DFT results

* epsilon-gallium(II) telluride, two-dimensional crystal, 2-layer-thick film: PBEsol+D3 calculated bandgap 0.93 eV [measured: GaTe (C2/m): band gap = 1.67 eV (nanostructure, 4 layers, room-temperature photoluminescence peak)]
* GeCrTe₃, two-dimensional crystal: DFT-PBE ionization potential (IP) 4.86 eV
* face-centered cubic ruthenium metal(0 0 1) surface, d_slab = 15.1 Å: DFT-PBE (remark: doubtful: it includes the strain energy of another functional's geometry) specific surface energy 3.04 J m-2
* orthorhombic GeCu₂O₄ [Fddd, no. 70], aluminum-on-germanium substitution (AlGe), site fraction 1/4: DFT-PBEsol lattice parameter a 7.796 Å, cell length b 7.797 Å, c lattice constant 10.01 Å, ⟨d⟩ from the doped site to its 4 NNs 1.790 Å, change in average atomic volume -0.748 %
* orthorhombic ordered W₀.₅Mo₀.₅Ge₀.₅Si₁.₅(0 1 0) surface [Amm2, no. 38], d_slab = 9.1 Å: vdW-DF-cx density of electronic states g(E) within roughly 0.2 eV on either side of the Fermi level 0.480 states/eV per atom
* W2MoSi6 [C222], Nb substituting for Mo, 1 in 4: DFT-r2SCAN calculated gap between the highest occupied and lowest unoccupied levels 0.000 eV
* trigonal ordered WSe₁.₅Te₀.₅ [P3m1, no. 156], neutral vacancy on the selenium sublattice (VSe) (site 3 of 3), pure-element reservoirs, 24-atom supercell: PET-MAD-S 1.6 (machine-learned potential) (remark: doubtful: it includes the strain energy of another functional's geometry) formation enthalpy 3.27 eV
* tetragonal HgMg₂SeTe₂ [I4̄m2, no. 119], copper-on-mercury substitution (CuHg), site fraction 1/5: DFT-PBEsol lattice parameter a 4.419 Å, c lattice constant 18.73 Å, ⟨d⟩ from the doped site to its 4 NNs 2.545 Å, change in average atomic volume -2.213 %
* orthorhombic ordered Hf₀.₂₅Zr₀.₂₅Ti₀.₅O₂ [Pmm2, no. 25], neutral hafnium on the titanium site (HfTi) (site 2 of 2), pure-element reservoirs, 24-atom supercell: DFT-PBE (remark: doubtful) formation enthalpy -1.18 eV
* rhombohedral zinc silicon nitride [R3̄m, no. 166]: DFT-PBEsol lattice parameter a 2.824 Å, c lattice constant 14.87 Å, crystallographic density Dx 5.890 g/cm³, mean NN distance 1.988 Å, shortest nearest-neighbor distance 1.920 Å
* Bi3SbSe3Te3, sheet: DFT-PBEsol (remark: doubtful) EA 4.89 eV
* SiC [Imm2], neutral C-on-Si antisite (site 1 of 3), 30-atom cell: DFT-PBE density of electronic states g(E) within roughly 0.4 eV on either side of the Fermi level 0.050 states/eV per atom